Simulation summary

* GaAlP2 (space group R3m, No. 160), keeping the GaAlAs2 lattice: r2SCAN (remark: without LO-TO splitting) highest Γ-point phonon frequency 382 cm⁻¹
* rock-salt KCl (space group Fm-3m, No. 225): PBEsol (remark: without LO-TO splitting) highest Γ-point phonon frequency 138 cm⁻¹; vs experimental value: highest zone-centre phonon 145.4 cm⁻¹
* CdAl (space group Fd-3m): PBEsol (remark: without LO-TO splitting) highest Γ-point phonon frequency 164 cm⁻¹
* Pb2HfZrO6 (space group P4/mmm, No. 123): MACE-MPA-0 (machine-learned potential) (remark: without LO-TO splitting) highest Γ-point phonon frequency 768 cm⁻¹
* BiTe (space group Fm-3m, No. 225): PBEsol (remark: without LO-TO splitting) highest Γ-point phonon frequency 102 cm⁻¹; vs experimental value: BiTe (P-3m1): highest zone-centre phonon 128 cm⁻¹ (film, Raman at room temperature)
* Cu3CS (space group Pmmm): PET-OMAD-S (machine-learned potential) (remark: without LO-TO splitting) highest Γ-point phonon frequency 771 cm⁻¹
* BaPI (space group Cc, No. 9): PET-OMat-S (machine-learned potential) (remark: without LO-TO splitting) highest Γ-point phonon frequency 173 cm⁻¹
* Pb2SnI6 (space group P-3m1, No. 164), (0001) biaxial strain, ε = +3%: rVV10 (remark: without LO-TO splitting) highest Γ-point phonon frequency 127 cm⁻¹
* NbS2, sheet: PBEsol (remark: without LO-TO splitting) highest Γ-point phonon frequency 387 cm⁻¹
* B20 CoSi (space group P213, No. 198), uniaxial [001] strain of +2%: PBE (remark: without LO-TO splitting) highest Γ-point phonon frequency 422 cm⁻¹; vs experimental value: unstrained CoSi (P213): highest zone-centre phonon 420 cm⁻¹ (single crystal, infrared reflectivity)
* ZrTiCN (space group P4/mmm, No. 123): MACE-MPA-0 (machine-learned potential) (remark: without LO-TO splitting) highest Γ-point phonon frequency 509 cm⁻¹
* anti-NiAs-type NbN: PET-MAD-S 1.6 (machine-learned potential) (remark: without LO-TO splitting) highest Γ-point phonon frequency 663 cm⁻¹
* SrZrZn4Sb4 (space group P2/m, No. 10): PET-OMat-S (machine-learned potential) (remark: without LO-TO splitting) highest Γ-point phonon frequency 177 cm⁻¹
* InGaP2 (space group P3m1, No. 156), (0001)-plane biaxial strain: +2.4%, cell clamped out of plane: r2SCAN (remark: without LO-TO splitting) highest Γ-point phonon frequency 343 cm⁻¹; vs experimental value: unstrained InGaP2 (alloy, F-43m): highest zone-centre phonon 372 cm⁻¹ (infrared transmission)
* CuZr (space group Pm-3m, No. 221), (111) biaxial strain, ε = -1.5%: EAM (force field) (remark: without LO-TO splitting) highest Γ-point phonon frequency 194 cm⁻¹
* HfSSe (space group P2/m, No. 10), (100) biaxial strain, ε = +3%: MACE-MPA-0+D3(BJ) (machine-learned potential) (remark: without LO-TO splitting) highest Γ-point phonon frequency 294 cm⁻¹
* ZB GaAs, under uniaxial strain of +2% in the [111] direction, other dimensions fixed: GFN1-xTB (tight binding) (remark: without LO-TO splitting) highest Γ-point phonon frequency 208 cm⁻¹; vs experimental value: unstrained GaAs (F-43m): highest zone-centre phonon 269 cm⁻¹ (far-infrared ellipsometry)
* Pb2ZrTiO6 (space group I4/m): PBE (remark: without LO-TO splitting) highest Γ-point phonon frequency 761 cm⁻¹
* TiSi3O8 (space group Immm, No. 71): PBE (remark: without LO-TO splitting) highest Γ-point phonon frequency 892 cm⁻¹
* SnGe3 (space group P-4m2): PBE (remark: without LO-TO splitting) highest Γ-point phonon frequency 243 cm⁻¹
* LiAgCl2 (space group R-3m, No. 166), uniaxial [1-100] strain of -1.6%: SevenNet-l3i5 (machine-learned potential) (remark: without LO-TO splitting) highest Γ-point phonon frequency 259 cm⁻¹
* InGaAlP3 (space group P3m1): PET-OMat-S (machine-learned potential) (remark: without LO-TO splitting) highest Γ-point phonon frequency 436 cm⁻¹
* Sr2TiRuO6 (space group P4/mmm, No. 123): MACE-MPA-0 (machine-learned potential) (remark: without LO-TO splitting) highest Γ-point phonon frequency 632 cm⁻¹
* HfC (space group P63mc, No. 186), (0001) biaxial strain, ε = -1.5%: PBE (remark: without LO-TO splitting) highest Γ-point phonon frequency 664 cm⁻¹
* Rb2PtCl4 (space group P4/mmm): r2SCAN (remark: without LO-TO splitting) highest Γ-point phonon frequency 324 cm⁻¹
* Zr2HfO6 (space group P-3m1, No. 164), at 7.5 gigapascals: MACE-MPA-0 (machine-learned potential) (remark: without LO-TO splitting) highest Γ-point phonon frequency 651 cm⁻¹
* Pt3Cu (space group Pmmm, No. 47): PBE (remark: without LO-TO splitting) highest Γ-point phonon frequency 191 cm⁻¹
* YSeH (space group P-6m2, No. 187), uniaxial [11-20] strain of -1.2%: PET-OMAD-S+D3(BJ) (machine-learned potential) (remark: without LO-TO splitting) highest Γ-point phonon frequency 1189 cm⁻¹
* chalcopyrite CuInSe2, (001) biaxial strain, ε = +1.5%: PBEsol (remark: without LO-TO splitting) highest Γ-point phonon frequency 205 cm⁻¹; vs experimental value: unstrained CuInSe2 (I-42d): highest zone-centre phonon 212 cm⁻¹ (unpolarised far-infrared reflectivity)
* CsI (space group Fm-3m, No. 225): MACE-MPA-0 (machine-learned potential) (remark: without LO-TO splitting) highest Γ-point phonon frequency 64 cm⁻¹; vs experimental value: CsI (Pm-3m): highest zone-centre phonon 63.7 cm⁻¹ (give or take 1.7)
* AgAlO2 (space group R-3m, No. 166): PBEsol (remark: without LO-TO splitting) highest Γ-point phonon frequency 603 cm⁻¹; vs experimental value: highest zone-centre phonon 711 cm⁻¹ (3-layer polytype, powder, Raman)
* CoRu3Si8 (space group R-3m, No. 166): PET-OMat-S (machine-learned potential) (remark: without LO-TO splitting) highest Γ-point phonon frequency 337 cm⁻¹